Calculated properties

At the r²SCAN level, NiTi3S6 (space group #148) shows a modulus of elasticity in shear of 52 GPa and a Young's modulus of 123 GPa. At the r²SCAN+U level, AgFeV2O7 (space group #2) shows a MFP above which phonons contribute half of κL at 300 K from the Boltzmann transport equation with r²SCAN+U of 2.1 nm and a four-phonon contribution to the total scattering rate of heat-carrying phonons at 300 K (BTE, r2SCAN+U) of 24.9 %. According to PBEsol, with independent particles, LaPd2Ga3 (space group #191) (gap: HSE06, wavelength: 193, period: 100, width: 30, height: 150) has a refractive index n of the film at 193 nm of 1.50 and an Im(ñ) of the film at 193 nm of 2.27. At the r²SCAN level, the (10-12) SrBi2O6 surface (space group #162) shows a specific surface energy of 1.03 J/m^2. According to r²SCAN, the (001) CuGa3As2Te2 surface (space group #115) has a specific surface energy of 0.41 J/m^2. According to strained cells' stresses (r²SCAN+rVV10), copper tantalum telluride (space group #215) has a longitudinal elastic constant supplied to AMSET of 71 GPa. At the HSE06 level, Zn2Ge2As3P (space group #5) shows a theoretical energy gap of 1.43 eV. According to HSE06, ZnAl2GeN4 (space group #31) has a theoretical energy gap of 4.46 eV. According to r²SCANh, orthorhombic barium metaniobate (space group #20) has a V/N of 13.7 Å^3/atom. In the lab, BaNb2O6 (C2221) shows a volume of 13.76 Å³/atom (diffraction). At the r²SCAN level, the (10-11) Sr2Cu15Zn2 surface (space group #166) shows a work function φ of 3.22 eV. According to optB86b-vdW, Cu2HgSnSe2S2 (space group C2) has a mass per unit volume of 5.99 g/cm^3 and a formation energy with respect to competing phases of 30 meV atom⁻¹. At the r²SCAN level, MnPd12Bi3 (space group Im-3m) shows a mass per unit volume of 12.24 g/cm^3, a formation energy with respect to competing phases of -2 meV atom⁻¹, an atomization energy per atom of 3.98 eV/atom and a DOS(EF) of 0.34 per eV per atom. According to r²SCAN, the (110) inverse perovskite Er3InN surface has a specific surface energy of 1.55 J/m^2. According to r²SCAN+U, Fe3PaO8 (space group Cm) has a theoretical energy gap of 0.00 eV. At the r²SCAN with the gap of HSE06, with independent particles level, Sr3CaTi4O12 (space group C2) shows an Im(ñ) of the film at 633 nm of 0.00 and a refractive index n of the film at 633 nm of 2.29. At the HSE06 level, Zn3TeSe2 (space group #44) shows a formation enthalpy of -0.77 eV/atom. According to HSE06, CuIn2PSe2 (space group #119) has a formation enthalpy of -0.51 eV/atom. According to Boltzmann equation in PBEsol, Ca3Ge2O7 (space group #36) (temperature: 300, grain: 20) has an average phonon thermal conductivity at 300 K from Boltzmann transport with the PBEsol functional of 4.79 W/(m·K), a smallest eigenvalue of κ_lat (PBEsol, phonon BTE, T = 300 K) of 4.58 W/(m·K), a ratio of highest to lowest directional lattice thermal conductivity at 300 K from the Boltzmann transport equation with PBEsol of 1.11, an average fractional linewidth Γ/ω at T = 300 K from the phonon BTE with PBEsol force constants of 2.72 %, a κC/(κP + κC) at T = 300 K (PBEsol phonon BTE) of 18.50 % and an average lattice thermal conductivity for a grain size of 20 nm at 300 K (BTE, PBEsol) of 2.55 W/(m·K). According to TASK, orthorhombic BaCu2S2 has a theoretical difference between the minimum direct gap and the fundamental gap with the TASK functional of 0.00 eV. According to r²SCAN, the (100) surface of SiO2 (space group I-42d) has a valence band maximum below the vacuum level of 8.66 eV. In the lab, SiO2 (amorphous) shows an ionisation energy of 9.4 eV. At the r²SCAN+rVV10 level, Ba2RhAu (space group #38) shows a plasma frequency along the a axis of 2.20 eV, a plasma frequency for light polarized along b of 1.34 eV, a plasma energy along the c direction of 1.42 eV and a free-carrier plasma frequency along the direction where it is highest of 2.20 eV. According to G₀W₀@r²SCAN (with r²SCAN's spin-orbit coupling added), YSc2N3 (space group #164) has a theoretical Eg^dir (G0W0+SOC) of 1.86 eV and a theoretical offset of the smallest direct gap above the band gap in G0W0 with SOC of 0.81 eV. According to AMSET without the carriers' screening of phonons (r²SCAN's bands fitted to HSE06's, with spin-orbit coupling), BaSbSe2F (space group P-1) has a POP share of the total hole scattering rate at 600 K (pure crystal) of 96 %, an AMSET p-type PF_best/PF_worst at 600 K and the optimal doping for the best axis of 382.3, a p-type PF_max (AMSET, best axis, 600 K) of 5.7 μW/(cm K²), a hole conductivity σp from AMSET (10¹⁹ holes/cm³, 600 K) of 1 S/cm and an AMSET carrier mobility at a p-type doping level of 10¹⁹ cm⁻³ and T = 600 K of 1 cm2/V·s. At the r²SCAN, static, by perturbation theory level, TlCaPO4·6H2O (space group #31) shows a maximum co-polarised NLO coefficient d in the static limit of 1.74 pm/V and a powder average of the second-order non-linear coefficient d at zero frequency of 1.04 pm/V.